| compound | symmetry | system | method | result | experimental value |
|---|---|---|---|---|---|
| CaSi2 | C2/m | Y substituting for Ca, 1 in 12 | r²SCAN | a 6.638 Å; unit cell dimension b 3.833 Å; c-axis lattice parameter 5.703 Å; average distance from the impurity site to the 8 nearest atoms 3.058 Å; ΔV/V (per-atom volumes) -0.657 % | - |
| ordered Sn0.3Ge0.3Si0.4 | R3m, rhombohedral | P replacing Si (site 1 of 4), x_P = 8.33% | GGA-PBEsol | a 4.130 Å; c-axis lattice parameter 50.53 Å; average distance from the impurity site to the 4 nearest atoms 2.510 Å; ΔV/V (per-atom volumes) -0.174 % | - |
| TiCoNi2Al2 | Amm2 | - | GGA-PBEsol | a 2.839 Å; unit cell dimension b 4.153 Å; c-axis lattice parameter 12.29 Å | - |
| Mg1 O3 Zn2 | Imm2, orthorhombic | Al replacing Zn (site 2 of 2), biaxially strained by +1% in the (100) plane ({110} in cubic notation), 10% replaced by aluminum | GGA-PBEsol | a 3.211 Å; unit cell dimension b 3.274 Å; c-axis lattice parameter 13.66 Å; average distance from the impurity site to the 4 nearest atoms 1.805 Å; ΔV/V (per-atom volumes) -0.047 % | - |
| rock salt PbTe | Fm-3m, cubic | Sb replacing Te, 1 of 16 replaced | GGA-PBEsol | a 6.425 Å; average distance from the impurity site to the 6 nearest atoms 3.143 Å; ΔV/V (per-atom volumes) -0.929 % | - |
| N2 O1 Si1 Ti1 | Cc, monoclinic | - | GGA-PBEsol | a 9.543 Å; unit cell dimension b 5.806 Å; c-axis lattice parameter 5.086 Å | - |
| ordered NaCl0.8Br0.2 | R-3m, rhombohedral | - | GGA-PBEsol | a 4.000 Å; c-axis lattice parameter 49.00 Å | - |
| TiNiGeSi | Pmn21 | - | r²SCAN | a 3.824 Å; unit cell dimension b 5.642 Å; c-axis lattice parameter 5.048 Å; mass per unit volume 6.320 g/cm^3; average nearest-neighbor distance 2.415 Å; shortest interatomic distance 2.328 Å | - |
| Al1 In5 Sb6 | Pmm2, orthorhombic | - | GGA-PBEsol | a 4.567 Å; unit cell dimension b 13.73 Å; c-axis lattice parameter 6.443 Å | - |
| beta-cristobalite SiO2 | I-42d | F substituting for O, 1 in 16 | GGA-PBE | a 5.076 Å; c-axis lattice parameter 7.509 Å; average distance from the impurity site to the 2 nearest atoms 1.870 Å; ΔV/V (per-atom volumes) 3.624 % | - |
| Ga2Al3Sb5 | C2 | Sn substituting for Ga, 1 in 6 | r²SCAN | a 13.88 Å; unit cell dimension b 6.214 Å; c-axis lattice parameter 9.812 Å; average distance from the impurity site to the 4 nearest atoms 2.855 Å; ΔV/V (per-atom volumes) 2.420 % | - |
| Cd1 Ni1 Ti1 | P-62m, hexagonal | Au replacing Ni (next to 3 Cd, 2 Ni and 6 Ti), x_Au = 16.7% | GGA-PBEsol | a 7.531 Å; c-axis lattice parameter 2.795 Å; average distance from the impurity site to the 11 nearest atoms 2.799 Å; ΔV/V (per-atom volumes) 2.416 % | - |
| Al2 Pb1 S4 | Cccm, orthorhombic | Cd replacing Al, 1 of 8 replaced | GGA-PBEsol | a 6.019 Å; unit cell dimension b 10.28 Å; c-axis lattice parameter 10.22 Å; average distance from the impurity site to the 4 nearest atoms 2.516 Å; ΔV/V (per-atom volumes) 0.307 % | - |
| greenockite (CdS) | - | Se replacing S, 1 of 18 replaced | GGA-PBE | a 4.198 Å; c-axis lattice parameter 6.835 Å; average distance from the impurity site to the 4 nearest atoms 2.653 Å; ΔV/V (per-atom volumes) 0.740 % | - |
| Ge2 O6 Ti1 | C2, monoclinic | - | GGA-PBEsol | a 9.524 Å; unit cell dimension b 4.985 Å; c-axis lattice parameter 5.780 Å; mass per unit volume 3.500 g/cm^3; average nearest-neighbor distance 1.754 Å; β (conventional cell) 91.48 ° | - |
| As1 Ga1 Ta1 | C2, monoclinic | - | GGA-PBEsol | a 4.940 Å; unit cell dimension b 8.607 Å; c-axis lattice parameter 6.757 Å; mass per unit volume 11.30 g/cm^3; average nearest-neighbor distance 2.615 Å; β (conventional cell) 91.53 ° | - |
| RuCo4 | C2/m | - | GGA-PBEsol | a 8.258 Å; unit cell dimension b 2.515 Å; c-axis lattice parameter 6.079 Å; mass per unit volume 10.24 g/cm^3; average nearest-neighbor distance 2.438 Å; β (conventional cell) 120.1 ° | - |
| ordered Sn0.125Si0.875C | P3m1, trigonal | - | r²SCAN | a 3.138 Å; c-axis lattice parameter 20.65 Å | - |
| ordered W0.5Mo0.5S0.5Se1.5 | P3m1, trigonal | N replacing Se (site 1 of 3), 1 of 12 replaced | rev-vdW-DF2 | a 3.246 Å; c-axis lattice parameter 12.83 Å; average distance from the impurity site to the 3 nearest atoms 2.005 Å; ΔV/V (per-atom volumes) -1.736 % | - |
| In1 Sb1 Te3 | R3m, rhombohedral | - | PBE+D3(BJ) | a 4.276 Å; c-axis lattice parameter 29.17 Å; mass per unit volume 6.680 g/cm^3; average nearest-neighbor distance 2.985 Å; mean interlayer d-spacing 9.723 Å | - |
| Pt1 Sn1 Zr1 | F-43m, cubic | - | r²SCAN | a 6.378 Å; mass per unit volume 10.37 g/cm^3; average nearest-neighbor distance 2.762 Å; shortest interatomic distance 2.762 Å | - |
| Al3 As2 Sb1 | I-4m2, tetragonal | - | GGA-PBE | a 4.170 Å; c-axis lattice parameter 17.69 Å | - |
| 4H-SiC | - | ε_biaxial = +1.2%, strain plane (0001) | GGA-PBE | a 3.131 Å; c-axis lattice parameter 10.13 Å | unstrained SiC (4H, P63mc): a = 3.073, c = 10.053 Å (300 K, X-ray diffraction) |
| ordered Si2.5Ge0.5C2 | Cm, monoclinic | N replacing C (site 4 of 4), x_N = 12.5% | r²SCAN | a 10.72 Å; unit cell dimension b 3.165 Å; c-axis lattice parameter 7.987 Å; average distance from the impurity site to the 4 nearest atoms 1.937 Å; ΔV/V (per-atom volumes) -0.903 % | - |
| ordered Ca0.5Sr0.5ZrO3 | Amm2, orthorhombic | - | GGA-PBEsol | a 8.187 Å; unit cell dimension b 5.780 Å; c-axis lattice parameter 5.958 Å; mass per unit volume 4.784 g/cm^3; average nearest-neighbor distance 2.099 Å; mean nearest-neighbour (NN) distance of calcium for a coordination number of 12 2.912 Å | - |
| Si2 Ti1 | C2/c, monoclinic | Al replacing Si (12-fold site), 1 of 20 replaced | GGA-PBEsol | a 3.530 Å; unit cell dimension b 13.33 Å; c-axis lattice parameter 3.578 Å; average distance from the impurity site to the 12 nearest atoms 2.749 Å; ΔV/V (per-atom volumes) 0.508 % | - |
| ordered Mg0.4Cd0.6Te | Cm, monoclinic | In replacing Mg (site 2 of 2), 1 of 6 replaced | r²SCAN | a 8.038 Å; unit cell dimension b 4.639 Å; c-axis lattice parameter 19.09 Å; average distance from the impurity site to the 4 nearest atoms 2.969 Å; ΔV/V (per-atom volumes) 1.618 % | - |
| TiP-type ZrAs | P63/mmc, hexagonal | - | GGA-PBEsol | a 3.783 Å; c-axis lattice parameter 12.82 Å | a = 3.804, c = 12.867 Å (diffraction) |
| As1 In3 N1 P1 | P3m1, trigonal | - | GGA-PBEsol | a 3.976 Å; c-axis lattice parameter 9.947 Å; mass per unit volume 5.661 g/cm^3; average nearest-neighbor distance 2.375 Å; shortest interatomic distance 2.165 Å | - |
| La2Al3In | Pmm2 | Hg substituting for Al (next to 3 Al), 1 in 12 | GGA-PBEsol | a 3.816 Å; unit cell dimension b 4.710 Å; c-axis lattice parameter 8.172 Å; average distance from the impurity site to the 3 nearest atoms 2.709 Å; ΔV/V (per-atom volumes) 0.655 % | - |
| Al1 Ga5 Sb6 | P3m1, trigonal | - | r²SCAN | a 4.346 Å; c-axis lattice parameter 21.24 Å | - |
| In2GaAlN4 | Pm | - | GGA-PBE | a 5.529 Å; unit cell dimension b 3.367 Å; c-axis lattice parameter 5.833 Å; mass per unit volume 5.846 g/cm^3; average nearest-neighbor distance 1.982 Å; β (conventional cell) 90.04 ° | - |